DFT results

Cu3Ag3Al2 (space group P-62m) by EAM (force field) => wavenumber of the lowest-lying optical phonon at the Brillouin zone centre (negative if imaginary) 41.26 cm-1
beta-MoB2 (space group R-3m), at 5 GPa by HSE12s => calculated VBM–CBM gap 0.00 eV [measured: MoB2 (hexagonal, P6/mmm) at ambient pressure: band gap 0 eV (metallic, no gap)]
Cu3AgCl4 (space group I-42m) by PBEsol+D3 => E_form -0.42 eV atom⁻¹
rutile niobium(IV) oxide by LDA (VWN) => electronic density of states near the Fermi level (within about 0.2 eV) 0.492 states/eV per atom
Al6As5Sb (space group P3m1), +1.5% biaxial strain in the (0001) plane by vdW-DF3-opt2 => calculated E_g^dir 0.674 eV
Sc6P3TeSe2 (space group C2/m), on the lattice of Sc6As3TeSe2 by TM => electronic density of states near the Fermi level (within about 0.4 eV) 0.423 states/eV per atom
BaCu2GeS4 (space group P3121), at 3 GPa by r2SCAN => calculated VBM–CBM gap 1.60 eV [measured: BaCu2GeS4 (P3121) at ambient pressure: band gap 2.47 eV (powder)]
YSc2In2N5 (space group Cm), +3% biaxial strain in the (001) plane by PBEsol => atomic volume 12.8 Å³ per atom
Sr2AgSn3 (space group Cm) by r2SCAN => atomic volume 29.0 Å³ per atom
Y3Fe2Zn (space group P4/mmm) by HISS (remark: doubtful; without LO-TO splitting) => top zone-centre optical mode 186 cm-1
Zr2CSn (space group R-3m) by HSE06 => wavenumber of the lowest-lying optical phonon at the Brillouin zone centre (negative if imaginary) 88.26 cm-1
Cu7AgS4 (space group Cm) by rVV10 (remark: doubtful) => average distance from Cu to its 6 nearest neighbors 2.511 Å
NaKTe (space group F-43m) by AM05 => E_form -0.97 eV atom⁻¹
VPd2Au (space group P4/mmm), -0.75% uniaxial strain along [100] by HISS+SOC => atomic volume 15.0 Å³ per atom
Zn4SeS2Te (space group Cm) by PBEsol => v_L (polycrystal) 4.535 km/s, transverse elastic wave velocity in the polycrystal 2.393 km/s, Debye characteristic temperature from elastic data 284.0 K
TiTeSe2S2 (space group P-1), on the lattice of HfTeSe2S2 by r²SCAN+D3(BJ) => average nearest-neighbor distance 2.547 Å, avg. NN distance at the Ti site (6 neighbors) 2.546 Å